DFT results

[N12] Li2RhGa (F-43m): atomic volume = 12.9 A^3/atom [measured: volume = 13.72 Å³/atom (diffraction)]
[PBEsol+U] AgCuAlInTe₄ (I4̄, tetragonal): atomic volume = 29.7 A^3/atom
[HSE06+D3(BJ)] titanium triselenide (Cmcm, orthorhombic) (remark: doubtful): calculated band gap = 0.39 eV
[PET-OMat-S (machine-learned potential)] Sn₄HgSe₅ (I4/m, tetragonal): atomic volume = 27.3 A^3/atom
[PBEsol] Ca2Ag7AuP4 (Pm), -2.4% biaxial strain in the (001) plane: density of states N(E) averaged over approximately E_F ± 0.4 eV = 0.194 states/eV per atom, energy relative to the unstrained structure = 10.05 meV per atom, average in-plane stress (tensile positive) = -3.777 GPa
[GLLB-SC] Rb2CaSe2O8 (R-3m), -2.25% biaxial strain in the (0001) plane: orientationally averaged effective hole mass (harmonic average) = 5.094 m_0
[optB88-vdW] Ta4Te7S (Pm): calculated band gap = 0.00 eV
[PBEsol] Lu₄CSe₃ (Cmmm, orthorhombic): atomic volume = 19.9 A^3/atom
[PBEsol] Pb₄CdSeTe₄ (I4/mmm, tetragonal): lowest zone-centre optic mode frequency (negative when imaginary) = -74.00 cm-1, threshold energy for strong absorption (10 per micrometer) = 1.168 eV, reflectance at 589 nm = 67.38 %, real part of the complex refractive index at 589 nm = 4.665, imaginary part of the refractive index at 589 nm = 5.011, real part of the complex refractive index at 193 nm = 1.412
[revTPSS] ordered In₀.₂₅Al₀.₇₅As₀.₇₅P₀.₂₅ (Amm2, orthorhombic), [100]–[001] shear strain: +1.5%: threshold energy for strong absorption (10 per micrometer) = 2.542 eV, reflectance at 589 nm = 33.14 %, real part of the complex refractive index at 589 nm = 3.703, imaginary part of the refractive index at 589 nm = 0.184, real part of the complex refractive index at 193 nm = 1.250, imaginary part of the refractive index at 193 nm = 2.618
[r²SCAN] Au₉InSn₂ (P6̄m2, hexagonal), (0001) plane strained biaxially by -3%: cell length a = 3.484 Å, c lattice constant = 23.24 Å, mass density = 14.44 g/cm3, mean NN distance = 2.786 Å, minimum first-shell distance around Sn = 2.811 Å, maximum distance from Sn to its first-shell neighbors = 2.815 Å
[vdW-DF2] YCu₂O₄ (I4₁/a, tetragonal): density of states N(E) averaged over approximately E_F ± 0.4 eV = 0.376 states/eV per atom, spin polarization around the Fermi energy = 28.29 %, maximum atom-resolved spin moment = 0.251 Bohr magnetons
[PBEsol] ordered Cd₀.₃₇₅Hg₀.₁₂₅Zn₀.₅Se (R3m, rhombohedral), pressure: 3 GPa (remark: doubtful: the gap is so narrow that the bands may be inverted): electron effective mass m* = 0.04 m_0
[r²SCAN] TiMoSi₆C₈ (R3m, rhombohedral), pressure: 20 GPa: density of states N(E) averaged over approximately E_F ± 0.4 eV = 0.128 states/eV per atom
[PET-OMat-S (machine-learned potential)] CrPd₅As (P4/mmm, tetragonal) (remark: not the ground state; without LO-TO splitting): ω_max(Γ) = 243 cm-1
[r²SCAN] HgBiP (R3m, rhombohedral) (remark: doubtful: it relaxed to a cell whose proportions differ from the given one's by over 8%): calculated band gap = 0.00 eV